DFT results

Pt3Pd layer on the (111) face of iridium held at 300 °C and 100 Pa | Our DFT code (PBE) | minimum exchange energy with the second layer: 0.45 eV | activation barrier for the O + H reaction: 0.89 eV | energy barrier for the OH + H reaction: 0.31 eV | log10(cleaning time/s): -3.40
Hf1 O4 Rb4 (P-421c, tetragonal), H_i defect | r2SCAN, against HSE06's band edges | donor level of interstitial hydrogen below the conduction-band minimum: 1.18 eV | acceptor level position above Ev: 3.28 eV | distance of the deepest charge transition level from the closer band edge: 1.18 eV
Ba1 Nb1 S3 (P63/mmc, hexagonal), (11-20) slab | DFT-r2SCAN | specific surface energy: 0.35 J/m2
Ir2 Si1 (Pnma, orthorhombic), (010) slab | DFT-r2SCAN | E_vac − EF: 5.14 eV
Ga1 O5 Ra2 Sc1 (P63/mmc, hexagonal) | DFT-r2SCAN | formation energy from the elements: -2.94 eV/atom
ZnTe with 45% CdTe, doped with 10^19.1 cm⁻³ Ag and 10^20.7 cm⁻³ S, grown at 1000 °C with anion share 1 | VASP (PBEsol) | log₁₀(p/cm⁻³): 19.41 | acceptor ionization energy: 0.0556 eV | log₁₀ of the concentration of compensating charges in cm⁻³: 15.73 | μ − μ_sat: -0.0725 eV
B2 Ca1 O6 Sr2 (C2/m, monoclinic) | DFT-r2SCAN | calculated smallest valence-to-conduction band separation at the same k-point: 4.59 eV
spinel ZnAl2S4 | DFT-HSE06 | calculated smallest valence-to-conduction band separation at the same k-point: 3.46 eV
Pd2Ag4Au3 (C2/m) | r2SCAN+rVV10 | formation energy from the elements: -0.10 eV/atom
zinc-blende SiC(111) (Si face, θ_F = ⅔ ML, θ_Cl = ⅓ ML) under an applied strain of +2.5% | VASP (PBE) | energy of grafting: -0.947 eV per site | ionisation potential Ip: 7.42 eV
Ca1 Cl3 In1 (Cmcm, orthorhombic) | DFT-r2SCAN | formation energy from the elements: -2.04 eV/atom
Cs1 F6 In1 Mg1 (Imma, orthorhombic) | DFT-r2SCAN | net spin moment: 0.00 μ_B/atom
Ca1 K2 O12 Sb4 (R-3, rhombohedral) | DFT-r2SCAN | net spin moment: 0.00 μ_B/atom
InAs at +0.5% strain | DFT-PBEsol | formation enthalpy from the binaries: 0.0 meV/atom
NbSe2Cl2 (P-1) | HSE06+D3 | calculated E_gap: 1.81 eV
B1 Ni2 (I4/mcm, tetragonal), (101) slab, spin polarization neglected | r2SCAN+rVV10 | specific surface energy: 2.87 J/m2
Au1 Si1 Y1 (P63/mmc, hexagonal), (10-13) slab | DFT-r2SCAN | specific surface energy: 1.35 J/m2
S4 Ta1 Tl3 (I-43m, cubic), (110) slab | HSE06, with the vacuum from r2SCAN+rVV10 | HSE06 E_vac − E_VBM at the most stable surface: 5.90 eV | depth of the HSE06 conduction band minimum below the vacuum level: 2.67 eV
Bi1 Ca2 I1 (R-3m, rhombohedral) | r2SCAN+rVV10 | mean atomic volume: 35.1 Å^3/atom
tetragonal Ruddlesden-Popper Sr3Hf2O7 | DFT-r2SCAN | crystallographic density Dx: 6.89 g/cm3 | signed distance to the hull of all other phases (positive above): 27 meV/atom | atomization energy per atom: 6.68 eV/atom
Al2 Li1 Pt2 Ra1 (P63/mmc, hexagonal) | r2SCAN+rVV10 | formation energy from the elements: -0.82 eV/atom
Ca2 S7 Y6 (Fm-3m, cubic) | r2SCAN+rVV10 | crystallographic density Dx: 4.15 g/cm3 | signed distance to the hull of all other phases (positive above): 12 meV/atom | atomization energy per atom: 5.66 eV/atom | D(EF): 0.22 per eV per atom
BaCa4Te5 (R-3m) | the study of doping limits (r2SCAN+rVV10, against HSE06's band edges) | p-type Fermi-level pinning energy above the valence-band maximum: -0.76 eV | E_CBM − E_pin for n-type doping: -1.06 eV | larger of the n-type and p-type doping limits: -0.76 eV
Ba1 Cs1 Ge2 O7 Sc1 (P-1, triclinic) | DFT-r2SCAN | mean atomic volume: 15.4 Å^3/atom
Br6 K3 Sc1 (C2, monoclinic) | r2SCAN+rVV10 | net spin moment: 0.00 μ_B/atom
GaAs with 10^17 zinc dopant atoms per cubic centimetre, synthesized at 700 °C with the anion share set to 0.4 | Our DFT code (r2SCAN) | log₁₀(p/cm⁻³): 16.98 | acceptor ionization energy: 0.0222 eV | μ − μ_sat: -1.25 eV
extra-framework Cu at the B site of FER zeolite containing 0 Ge | Our DFT code (rVV10) | host–guest binding energy for N2: 85.2 kJ mol⁻¹ | host–guest binding energy for CO2: 48.8 kJ mol⁻¹ | mass per unit volume: 1.95 g/cm3 | Df: 3.5 Å
Ga1 Ge14 O32 V1 (Cm, monoclinic) | r2SCAN+rVV10 | mean atomic volume: 9.3 Å^3/atom
Al4 Sr1 (I4/mmm, tetragonal), (110) slab | r2SCAN+rVV10 | E_vac − EF: 3.76 eV [measured: Al4 Sr1 (body-centred tetragonal, I4/mmm): work function 3.05 eV (film, (001) face, UPS secondary electron cutoff)]
Hg2 O4 S1 (P2/c, monoclinic) | HSE06+D3 | calculated smallest valence-to-conduction band separation at the same k-point: 4.22 eV | crystallographic density Dx: 7.02 g/cm3 | signed distance to the hull of all other phases (positive above): -60 meV/atom
Pr3PtP2 (Cmcm), (010) surface | RPBE (remark: on the Pr side of (010), nearest to Pt) | RPBE energy of H2 fragments coadsorbed on neighboring sites: -0.61 eV
F6 Li2 Pb1 (R-3, rhombohedral) | r2SCAN+rVV10 | largest principal effective mass of holes: 12.69 m_0 | splitting between the top two valence bands at the VBM: 0.19 eV | minimum CB to CB+1 separation ΔE_min around the CBM: 5.00 eV | minimum splitting between the top two valence bands near the VBM: 0.02 eV